Computed values

## Ti3ZrN3 [No. 8], spin-orbit: if heavy
linear response in r2SCAN results
r2SCAN electron-phonon coupling constant λ including any spin-orbit correction: 0.46

## NbSr2O4 [No. 139], (102)-oriented surface
PBEsol results
work function: 2.79 eV

## barium perrhenate [No. 147]
HSE06 results
theoretical band gap: 5.94 eV

## SnPtS4 [No. 10]
r2SCAN+rVV10 results
average volume per atom: 20.9 Å³ per atom

## Sr2OCl2 [No. 72]
r2SCAN results
ΔHf: -2.91 eV/atom

## SnGe2O6 [No. 162], temperature: 300
HSE06 results
HSE06 κph(300 K) along the crystallographic c axis from the Peierls–Boltzmann equation: 30.81 W/(m K)

## Hf2Ac2O5S2 [No. 139]
HSE06 results
theoretical Eg (direct): 3.54 eV
bandgap calculated with spin–orbit coupling (SOC): 3.38 eV

## rhombohedral barium titanate
an optimally tuned hybrid (PBE-based, with a spin-orbit correction) results
theoretical Eg,dir − Eg,fund (OT hybrid functional): 0.32 eV

## fergusonite gadolinium niobate
r2SCAN results
magnetic moment: 0.00 μB per atom

## Bi7Te10I [P3m1]
r2SCAN+rVV10 results
theoretical density: 7.42 g cm⁻³
energy relative to the most stable decomposition products: -2 meV per atom
cohesive energy Ec: 2.76 eV/atom

## RuThAsO [No. 129]
anisotropic Eliashberg theory in r2SCAN results
Tc (anisotropic Eliashberg, r2SCAN): 7.4 K

## Ta6Sr3Si4O26 [No. 189]
r2SCANh results
εs: 43.6

## VZnN2 [No. 122], (112)-oriented surface
r2SCAN results
surface energy γ: 1.30 J m-2

## CdZnGa3As3S2 [Cmc21]
r2SCAN results
incompressibility: 70 GPa

## Ti3Nb2C3N2 [P63mc], (10-17) surface
r2SCAN results
surface energy γ: 2.41 J m-2

## Sn2Cu3Sb [No. 194]
r2SCAN+rVV10 results
ΔHf: 0.00 eV/atom

## beta-MnO2 [P42/mnm], double counting: following, bands: pbesol, kelvin: 600, wavelength: 633
PBEsol+DMFT at 600 K with no U on the anions results
Eg (paramagnetic, DMFT optics): 0.9 eV
633 nm optical reflectivity within DMFT: 33 %
DMFT absorption coefficient at 633 nm: 16.8 per μm
E(α = 5 μm⁻¹) in DMFT (insulator): 1.4 eV
solar absorptance αs of a 200 nm thick film (DMFT): 70 %
experimental value: MnO2 (P42/mnm): band gap = 0.26 eV (powder)

## cubic boron arsenide [No. 216], temperature: 300
r2SCAN results
maximum directional lattice thermal conductivity at 300 K from the Boltzmann transport equation with r2SCAN: 1415.01 W/(m K)
κL (avg., isotopically pure, 300 K, r2SCAN-BTE): 1664.18 W/(m K)
four-phonon scattering fraction for heat-carrying modes at 300 K from the Boltzmann transport equation with r2SCAN: 23.9 %
phonon mean free path at which the normalized cumulative κL reaches 0.5 (BTE with r2SCAN, T = 300 K): 1301.4 nm
lattice contribution to the thermal conductivity along a at 300 K (Boltzmann transport, r2SCAN functional): 1415.01 W/(m K)
lattice thermal conductivity along the b axis at 300 K (BTE, r2SCAN): 1415.01 W/(m K)
experimental value: thermal conductivity = 1000 W/(m K) (zincblende, single crystal, grown by chemical vapor transport)

## SnZnNaSb [No. 4]
HSE06 results
theoretical band gap: 0.53 eV

## Mg2AsI6Br [P-1]
r2SCAN with independent particles and HSE06's gap, at 589 nm results
double refraction at 589 nm (if that is longer than the direct-gap wavelength): 0.216
real part of the refractive index at 589 nm (provided the direct gap exceeds the photon energy): 2.38

## ordered Hf0.5Ti0.5O2 [No. 65]
HSE06 results
average volume per atom: 11.4 Å³ per atom

## zirconium disilicide [No. 137]
r2SCAN results
theoretical density: 4.87 g cm⁻³
energy relative to the most stable decomposition products: -4 meV per atom
cohesive energy Ec: 5.67 eV/atom
density of states at the Fermi energy: 0.20 per eV per atom
experimental value: ZrSi2 (phase not stated): density = 4.88 g/cm³ (orthorhombic)

## BeBON [R3m]
r2SCAN results
theoretical density: 3.26 g cm⁻³
energy relative to the most stable decomposition products: 150 meV per atom
cohesive energy Ec: 6.43 eV/atom

## Sn2HfS4 [No. 62], (101)-oriented surface
r2SCAN+rVV10 results
ionization energy: 5.34 eV